Simulation summary

1. Zn3Se2S in I-4m2: PET-MAD-S 1.6 (machine-learned potential) average volume per atom 21.6 Å^3/atom
2. Cu3Si2 in R-3m: MACE-MPA-0 (machine-learned potential) average volume per atom 12.7 Å^3/atom
3. Y3AlS in R-3m: DFT-r2SCAN average volume per atom 27.0 Å^3/atom
4. K2MnCl4Br2 in I4/mmm: DFT-PBEsol average volume per atom 26.1 Å^3/atom
5. ordered HfTe1.5Se2.5 in Pm: optB88-vdW average volume per atom 28.2 Å^3/atom
6. Ca4BiAsO in Cmcm: DFT-r2SCAN average volume per atom 24.8 Å^3/atom
7. CaP in P-62m: DFT-r2SCAN average volume per atom 24.2 Å^3/atom
8. Ag2AuSn in Cmcm: HSE12s average volume per atom 19.6 Å^3/atom
9. Rh3Ga in I4/mmm: DFT-PBEsol average volume per atom 13.7 Å^3/atom
10. KAlSTe in I2_12_12_1: DFT-PBEsol average volume per atom 30.2 Å^3/atom
11. Pb2Sn2Se2STe in Pmm2: DFT-PBEsol average volume per atom 27.8 Å^3/atom
12. TiAlBr5Cl in P1: MACE-MPA-0 (machine-learned potential) average volume per atom 26.5 Å^3/atom
13. Fe7InN2 in Fm-3m: DFT-r2SCAN average volume per atom 11.4 Å^3/atom
14. CdIn2Sn6 in Immm: DFT-PBEsol average volume per atom 25.6 Å^3/atom
15. MnCu3N in Pm-3m: PET-OMat-S (machine-learned potential) average volume per atom 11.9 Å^3/atom
16. FePt4Pd in P4/mmm: EAM (force field) average volume per atom 14.2 Å^3/atom
17. ScMo2AlIn3 in Fmm2: DFT-HSE06 average volume per atom 19.0 Å^3/atom
18. Ir2NiCu2Al5 in Amm2: DFT-r2SCAN average volume per atom 12.9 Å^3/atom
19. Mg4Hf2Ti2P3N5 in P1: DFT-r2SCAN average volume per atom 14.5 Å^3/atom
20. MgCuAs in P6_3mc: DFT-PBEsol average volume per atom 16.1 Å^3/atom; vs expt.: MgCuAs (P4/nmm): volume = 16.31 Å³/atom (diffraction)
21. Nb2PtAl3 in P63/mmc: DFT-r2SCAN average volume per atom 15.6 Å^3/atom
22. InAlBSb3 in Imm2: DFT-PBEsol average volume per atom 26.7 Å^3/atom
23. PdPtGe in P4/nmm: DFT-HSE06 average volume per atom 15.8 Å^3/atom
24. Sr2Bi3 in Immm: PET-MAD-S 1.6 (machine-learned potential) average volume per atom 35.8 Å^3/atom; vs expt.: Sr2Bi3 (Pnna): volume = 35.03 Å³/atom (diffraction)